Computed values

Crystal  Space group  Case  Functional  Remark  Result  measured
magnesium cadmium telluride (Mg3CdTe4)  P-43m, #215  -1% [111] uniaxial strain  GGA-PBEsol  -  volume 33.5 Å³ per atom  -
V4In2CO  P-3m1, #164  -  HISS  -  volume 13.3 Å³ per atom  -
NaYRuH6  F-43m  -  PBEsol+DMFT  -  calculated bandgap energy 2.58 eV  -
BeZn4Se3Te2  Imm2, #44  -0.5% [010] uniaxial strain  GGA-PBEsol  doubtful  mean high-frequency relative permittivity 7.867; n∞ (orientational average) 2.805  -
barium yttrium oxide (BaY2O2)  I4/mmm, #139  -  HISS  -  elastic stiffness constant C33 60.66 GPa; elastic stiffness constant C44 8.19 GPa; Hill-averaged Poisson ratio 0.271  -
InAl2GaTeSe3  Cm, #8  -  rev-vdW-DF2  -  E_form -0.58 eV per atom  -
magnesium platinum carbide (Mg2Pt6C)  Fm-3m, #225  -  HSE  -  E_form -0.58 eV per atom  -
PtAgZn6 intermetallic  P-6m2, #187  -  HSE12s+SOC  -  calculated bandgap energy 0.00 eV  -
V2Ir3Ga intermetallic  P4/mmm, #123  -  MACE-MPA-0 (machine-learned potential)  -  elastic stiffness constant C44 88.72 GPa; Hill-averaged Poisson ratio 0.328; polycrystalline P-wave velocity 5.057 km s⁻¹; isotropic aggregate VS 2.556 km s⁻¹; ΘD (elastic) 353.8 K  -
barium nickelate  P63mc, #186  +0.8% [1-100] uniaxial strain  GGA-PBEsol  -  unit-cell parameter c 4.788 Å; mass density 6.228 g/cc; average nearest-neighbor distance 2.053 Å; distance from oxygen to the closest atom in its first coordination shell 1.866 Å; maximum first-shell bond length around oxygen 1.870 Å; average Poisson strain -0.174 %  unstrained BaNiO3 (P63mc): c = 4.83 Å
magnesium cadmium zinc telluride (MgCd2Zn5Te8)  P3m1, #156  -  GGA-PBEsol  -  elastic stiffness constant C33 87.80 GPa; elastic stiffness constant C44 14.33 GPa; Hill-averaged Poisson ratio 0.324; polycrystalline P-wave velocity 3.537 km s⁻¹; isotropic aggregate VS 1.807 km s⁻¹; ΘD (elastic) 193.8 K  -
Ag2HPS4  P1, #1  -  PET-MAD-S 1.6 (machine-learned potential)  -  volume 20.2 Å³ per atom  -
Ni2GeO4  Fd-3m  -1% biaxial strain in the (001) plane  r2SCAN+rVV10  -  maximum local spin moment 1.672 μB; energy difference ΔE with respect to the unstrained lattice 2.070 meV atom⁻¹; mean biaxial stress (tension positive) -3.415 GPa  unstrained Ni2GeO4 (spinel, Fd-3m): ordered moment = 2.2 μB (for Ni, neutron diffraction)
zinc silicon arsenide  R3m, #160  +2% isotropic strain within the (11-20) plane  PET-MAD-S 1.6 (machine-learned potential)  -  volume 22.4 Å³ per atom  -
Hg2Zn3S3Te2  R3m, #160  -  GGA-PBEsol  -  E_form -0.38 eV per atom  -
SrSn2 intermetallic  Pnma, #62  -  optB88-vdW  doubtful: it includes the strain energy of another functional's geometry  E_form -0.45 eV per atom  -
Ba4Sn2SeS7  P1, #1  -  HSE  -  calculated bandgap energy 3.21 eV  -
Ge5S2Se2Te  R3m  -  HSE  -  effective mass of electrons 0.25 m_0  -
SbRh3  Pm-3m, #221  (001)-plane biaxial strain: +2.4%, cell clamped out of plane  HISS  -  DOS within ~0.2 eV of EF 0.211 states/eV per atom; average Fermi velocity 5.058 10⁵ m/s; energy difference ΔE with respect to the unstrained lattice 28.02 meV atom⁻¹; mean biaxial stress (tension positive) 11.98 GPa  -
zinc silicon phosphide  P-4m2, #115  -  B3LYP  -  volume 19.7 Å³ per atom  -
CuZnHgBSe4  I-4  -  r²SCAN  -  reciprocal of the direction-averaged inverse hole effective mass 0.308 m_0  -
lutetium silver carbide (Lu2AgC)  R-3m, #166  -  GGA-PBEsol  without LO-TO splitting  highest optical phonon frequency at Γ 447 1/cm  -
zinc tin selenide (ZnSnSe)  P3m1, #156  with the lattice vectors of HgSnSe  r2SCAN+SOC  -  DOS within ~0.2 eV of EF 0.245 states/eV per atom; average Fermi velocity 5.862 10⁵ m/s  -
TaRh3  P63/mmc  -  r²SCAN  -  E_form -0.62 eV per atom  -
CrFeIr2 intermetallic  I-4m2, #119  -  PET-OMat-S (machine-learned potential)  -  elastic stiffness constant C44 223.3 GPa; Hill-averaged Poisson ratio 0.212; polycrystalline P-wave velocity 5.461 km s⁻¹; isotropic aggregate VS 3.303 km s⁻¹; ΘD (elastic) 464.4 K  -
ScPd5Si  P4/mmm  -  rSCAN  -  calculated bandgap energy 0.00 eV  -
CaZn3S2Se2  Amm2, #38  -  HSE  -  effective mass of electrons 0.19 m_0  -
Li2CdSiSeTe3  Cm  -  GGA-PBEsol  without LO-TO splitting  highest optical phonon frequency at Γ 400 1/cm  -
silicon phosphide  P-3m1, #164  -2% isotropic strain within the (0001) plane  r2SCAN+D3(BJ)  -  volume 19.9 Å³ per atom  unstrained SiP (Cmc21): volume = 20.64 Å³/atom (293 K, diffraction)
molybdenum tungsten oxide (MoWO6)  Pma2, #28  -  HSE  -  maximum zone-centre phonon frequency ω_max of the modelled cell 1068 1/cm  -
ZnO2  Pa-3  -  BLYP  -  wavenumber of the lowest-lying optical phonon at the Brillouin zone centre (negative if imaginary) 95.93 1/cm  -
Pt5Ag3  Cmmm  -  HSE  -  calculated bandgap energy 0.00 eV  -